argyrodite-type Ag8TiS6: theory against experiment

Volume. Experiment gives 19.98 Å³/atom (diffraction). Calculations give 19.65 Å³/atom with r²SCAN+rVV10 and 20.16 Å³/atom with r2SCAN.